intermetallic RuRhGa$_2$ (Fm-3m), (110) face, slab thickness = 8.5 Å by DFT-PBEsol => mean density of states in a window of roughly ±0.2 eV centred on E$_F$ 0.595 states/eV per atom
intermetallic NbW$_2$ (I4/mmm), (001) face, slab thickness = 4.8 Å by DFT-PBEsol => mean density of states in a window of roughly ±0.2 eV centred on E$_F$ 2.045 states/eV per atom
fcc Al, (001) face, slab thickness = 10.0 Å by DFT (LDA) (remark: doubtful) => mean density of states in a window of roughly ±0.2 eV centred on E$_F$ 0.430 states/eV per atom
ZrTa$_2$C$_3$ (zirconium tantalum carbide) (P-3m1), (10-10) face, slab thickness = 11.1 Å by DFT-PBE => mean density of states in a window of roughly ±0.2 eV centred on E$_F$ 0.288 states/eV per atom
CoNiGeSi (P2$_1$), (100) face, slab thickness = 4.6 Å by DFT (LDA) => mean density of states in a window of roughly ±0.2 eV centred on E$_F$ 0.649 states/eV per atom
intermetallic TiAl (P-6m2), (11-20) face, slab thickness = 8.6 Å by DFT-r2SCAN => mean density of states in a window of roughly ±0.2 eV centred on E$_F$ 0.783 states/eV per atom
Ti$_2$NbN$_3$ (titanium niobium nitride) (I4/mmm), (001) face, slab thickness = 6.5 Å by DFT-PBE => mean density of states in a window of roughly ±0.2 eV centred on E$_F$ 0.358 states/eV per atom
B20 NiSi (P213), (001) surface, 4.5 Å film by DFT-PBEsol => mean density of states in a window of roughly ±0.2 eV centred on E$_F$ 0.414 states/eV per atom
intermetallic WTa (Cmmm), (010) face, slab thickness = 13.7 Å by DFT-PBEsol => mean density of states in a window of roughly ±0.2 eV centred on E$_F$ 0.818 states/eV per atom
YCl (R-3m), sheet, 1 layer by r2SCAN+rVV10 => mean density of states in a window of roughly ±0.2 eV centred on E$_F$ 1.697 states/eV per atom
Ta (Im-3m), (110) surface, 4.6 Å film by DFT-PBE => mean density of states in a window of roughly ±0.2 eV centred on E$_F$ 1.489 states/eV per atom
intermetallic MgAl$_4$ (C2/m) by AM05 => mean density of states in a window of roughly ±0.2 eV centred on E$_F$ 0.385 states/eV per atom
Ga3SbS4 (I4/mmm) by DFT-PBEsol (remark: doubtful) => mean density of states in a window of roughly ±0.2 eV centred on E$_F$ 0.458 states/eV per atom
Ba$_2$CuO$_3$ (barium copper oxide) (Immm), (001) face, slab thickness = 12.9 Å by PBEsol+U (remark: doubtful) => mean density of states in a window of roughly ±0.2 eV centred on E$_F$ 0.118 states/eV per atom
TaTe$_2$ (tantalum telluride) (R-3m), 2D sheet, layer count 2 by DFT (LDA) => mean density of states in a window of roughly ±0.2 eV centred on E$_F$ 0.627 states/eV per atom
Ni$_4$As$_3$Bi (Imm2), (100) face, slab thickness = 7.3 Å by DFT (LDA) => mean density of states in a window of roughly ±0.2 eV centred on E$_F$ 0.554 states/eV per atom
rock-salt HfC (Fm-3m), (001) surface, 14.0 Å film by DFT-PBE => mean density of states in a window of roughly ±0.2 eV centred on E$_F$ 0.147 states/eV per atom
MnP-type CrP (Pnma) by DFT-PBE => mean density of states in a window of roughly ±0.2 eV centred on E$_F$ 0.873 states/eV per atom
VC, (001) film, about 8 Å thick, with Zr for the outermost V by rev-vdW-DF2 => mean density of states in a window of roughly ±0.2 eV centred on E$_F$ 0.480 states/eV per atom
intermetallic Mn$_3$Sn (P6$_3$/mmc) by DFT (LDA) => mean density of states in a window of roughly ±0.2 eV centred on E$_F$ 1.281 states/eV per atom, spin polarization near the Fermi level 41.47 %, maximum spin magnetic moment on a single atom 1.516 Bohr magnetons [measured: ordered moment 3 μB (hexagonal, AB-stacked breathing kagome, for Mn, neutron diffraction)]
2H-NbSe$_2$ (P6$_3$/mmc), 2D sheet, 1 ML by DFT (LDA) => mean density of states in a window of roughly ±0.2 eV centred on E$_F$ 0.881 states/eV per atom
PdTiMoS6 (Cm) by PBE+D3(BJ) => mean density of states in a window of roughly ±0.2 eV centred on E$_F$ 0.207 states/eV per atom
RuCuAl4 (P4/mmm), (101) surface, 13.4 Å film by DFT-r2SCAN (remark: doubtful) => mean density of states in a window of roughly ±0.2 eV centred on E$_F$ 0.400 states/eV per atom
PbGe5 (C2/m), (110) surface, 8.0 Å film by DFT-PBE => mean density of states in a window of roughly ±0.2 eV centred on E$_F$ 0.301 states/eV per atom